| Compound | Space group | Case | Theory | Remark | Result | lab value |
|---|---|---|---|---|---|---|
| Pt3Sc2Sr (201) | Pnma, No. 62 | - | DFT (r2SCAN) | - | E_surf 1.0 J/m² | - |
| B3NTi3 | Cmcm, No. 63 | - | r²SCAN+rVV10 | - | volume per atom 9 Å³ per atom | - |
| Cs2HIS | P21/m, No. 11 | - | r²SCAN+rVV10 | - | formation energy per atom -1.3 eV per atom | - |
| μ-phase Ni7Ta6 | - | - | DFT (r2SCAN) | - | largest site-resolved magnetic moment 0.50 μB; μ_0M_s 0.00 T; absolute DOS spin polarization at E_F 0.00 %; E(lowest non-FM order) − E(FM) -4 meV per magnetic atom | - |
| strontium diazide (Sr(N3)2) | Fddd, No. 70 | - | hybrid DFT (HSE06) | - | formation energy per atom -0.1 eV per atom | formation enthalpy = 8.8 kJ/mol (298 K) |
| cubic perovskite barium tin oxide | - | - | DFT (r2SCAN) | - | single-particle level of the hole polaron measured from the VBM 0.96 eV; self-trapping energy of the hole polaron 0.22 eV | - |
| HfNTi2 | Cmmm, No. 65 | - | DFT (r2SCAN) | - | volume per atom 15 Å³ per atom | - |
| Ba16GaMn7O32 | C2/m, No. 12 | - | r²SCAN+U | - | G 51 GPa; Young's modulus 132 GPa | - |
| AlGaO4Zn (001) | Imma, No. 74 | - | DFT (r2SCAN) | - | E_surf 1.4 J/m² | - |
| Nb3O24P6W | R3, No. 146 | - | hybrid DFT (HSE06) | - | theoretical E_g^dir 0.29 eV | - |
| BiInSe3 | R3m | - | optB86b-vdW | - | calculated density 6.85 g cm⁻³; energy above the lowest-energy combination of other phases -2 meV atom⁻¹ | - |
| Be2SnSiAs4 | I-4 | (112) surface | r²SCAN+rVV10 | may be polar | E_surf 1.2 J/m² | - |
| InSe2 | C2/m | - | hybrid DFT (HSE06) | - | theoretical E_g^dir 1.19 eV; theoretical E_g (with SOC) 0.87 eV | - |
| tantalum disilicide (TaSi2) | I4/mmm, No. 139 | - | DFT (r2SCAN) | - | volume per atom 14 Å³ per atom | TaSi2 (P6422): volume = 14.47 Å³/atom (diffraction) |
| W2NCl9 | P21/c | interstitial S | the study of a defect (r²SCAN+rVV10, against HSE06's band edges) | - | defect formation energy E_f (E_F at midgap, most favorable chemical potentials) 1.26 eV; midgap interstitial formation energy E_form relative to the elemental phase 0.98 eV | - |
| CuTe3ZnZr (10-1) | C2/m, No. 12 | - | r²SCAN+rVV10 | - | E_surf 0.4 J/m² | - |